First-principles data

Within r2SCAN+rVV10, C2H4CdCl2N4 (P2_1/c) is found to have a volume of 12 Å³ per atom. As measured, it has a volume of 12.61 Å³/atom (298 K, diffraction).
Within r²SCAN, Sr2Cu4AgSb3 (P-4m2) is found to have a volume of 22 Å³ per atom.
AlSiAs3 (Pnma) was studied in r²SCAN, where its volume equals 20 Å³ per atom.
Within r²SCAN, Mn2Pd5Pt2 (P-1) is found to have a volume of 15 Å³ per atom.
Within r²SCAN, La8Ga2Sb (C2/m) is found to have a volume of 31 Å³ per atom.
Y5RuSn2 (Pnma) was studied in r²SCAN, where its volume equals 27 Å³ per atom.
La4IrSn (C2/c) was studied in r²SCAN, where its volume equals 32 Å³ per atom.
CuFeI2Cl2 (P1) was studied in r2SCAN+U+rVV10, where its volume equals 30 Å³ per atom.